Within PBEsol, Ge3Si5 [Amm2] (uniaxially strained by -1.6% along [010]) is found to have an E_strain of 2.564 meV atom⁻¹ and an axial stress under uniaxial loading (tensile positive) of -2.432 GPa. NbWMoSi6 [Imm2] (at 4 GPa) was studied in PBE, where its DOS within ~0.2 eV of E_F equals 0.251 states/eV per atom. Co2Ni7Cu19 [P4mm] was studied in PBE, where its a equals 3.585 Å and its lattice constant c equals 25.14 Å. NbMoSSe3 [P3m1] was studied in GFN1-xTB (tight binding) (remark: without LO-TO splitting), where its top zone-centre optical mode equals 320 cm-1. Within MACE-MPA-0 (machine-learned potential), Ba4Hf3ZrO10S2 [P4mm] is found to have an average volume per atom of 16.8 A^3/atom. Within PBEsol, NaLaPb2O6 [Amm2] is found to have an average volume per atom of 15.1 A^3/atom. RuIrAg2Al5 [Pmm2] (on the lattice of RuIrCu2Al5) was studied in PBEsol, where its mean nearest-neighbor separation equals 2.459 Å and its average distance from the Ag site to its first coordination shell equals 2.554 Å. Within PBE+D3(BJ), SnZnO2 [P4mm] (at 1 GPa) is found to have an average volume per atom of 16.4 A^3/atom. Within PBE, Sn4SSeTe2 [P2/m] is found to have a crystal density of 5.937 g/cm3, a mean nearest-neighbor separation of 3.032 Å, an a of 7.540 Å, a length of lattice vector b of 4.372 Å, a lattice constant c of 7.571 Å and an interaxial angle β in the conventional cell of 109.5 degrees. Within r2SCAN+SOC, Th2Cu [I4/mcm] is found to have an average volume per atom of 25.5 A^3/atom. In the lab, Th2Cu (I4/mcm) shows a volume of 26.00 Å³/atom (diffraction). Within PBE, CsCl-type CoAl (remark: doubtful) is found to have an average electron speed at the Fermi level of 2.802 10⁵ m/s. Sb4S4BrI3 [Pm] (uniaxially strained by +1% along [001]) was studied in PBE+D3, where its hole effective mass (harmonic mean over directions) equals 1.003 m_e. PdNi3 [Cmmm] was studied in MEAM (force field), where its B_0 equals 187 GPa. In2PAs [P-4m2] (biaxially strained by +1.2% in the (001) plane) was studied in PBEsol, where its softest optical mode frequency at q = 0 (negative if unstable) equals 58.73 cm-1. Within WC, Al6P5As [Pm] (remark: doubtful: it includes the strain energy of another functional's geometry) is found to have an E_form of -0.58 eV atom⁻¹. Within r2SCAN, TiTaNbC3 [Pm] (+3% shear strain between [001] and [100]) is found to have a calculated band gap of 0.00 eV. Ta3NbN4O4 [Cm] (-3% biaxial strain in the (100) plane, other dimensions held) was studied in PBE, where its hole effective mass (harmonic mean over directions) equals 1.018 m_e, its E_strain equals 42.13 meV atom⁻¹ and its average of the two in-plane principal stresses (tension taken as positive) equals -16.89 GPa. In2SbBi [P4mm] (biaxially strained by +1.2% in the (110) plane) was studied in LDA (remark: doubtful), where its DOS within ~0.2 eV of E_F equals 0.274 states/eV per atom and its E_strain equals 1.651 meV atom⁻¹. Within GFN1-xTB (tight binding), GeSi2N4 [Cc] (remark: doubtful) is found to have a hole effective mass (harmonic mean over directions) of 2.760 m_e. Within vdW-DF-cx, TaSi4C3Ge2 [P3m1] (remark: doubtful: it includes the strain energy of another functional's geometry) is found to have an E_form of 0.11 eV atom⁻¹. Within PBE, MgZnSe2 [R-3m] (at 1 GPa) is found to have an a of 3.831 Å, a lattice constant c of 18.75 Å, a crystal density of 5.176 g/cm3, a mean nearest-neighbor separation of 2.694 Å, a minimum first-shell coordination distance d_min of Mg of 2.737 Å and a maximum first-shell bond length around magnesium of 2.737 Å. Pb3HfTi2O9 [P-3m1] (-3% biaxial strain in the (10-10) plane) was studied in MACE-MPA-0 (machine-learned potential), where its E_strain equals 19.81 meV atom⁻¹ and its average of the two in-plane principal stresses (tension taken as positive) equals -8.452 GPa. Within BLYP, 211 MAX phase Nb2AlC is found to have a DOS within ~0.2 eV of E_F of 0.444 states/eV per atom. Within CHGNet 0.3.0 (machine-learned potential), CSi2 [C2/m] (-0.8% biaxial strain in the (100) plane) is found to have an E_strain of 1.097 meV atom⁻¹ and an average of the two in-plane principal stresses (tension taken as positive) of -1.503 GPa.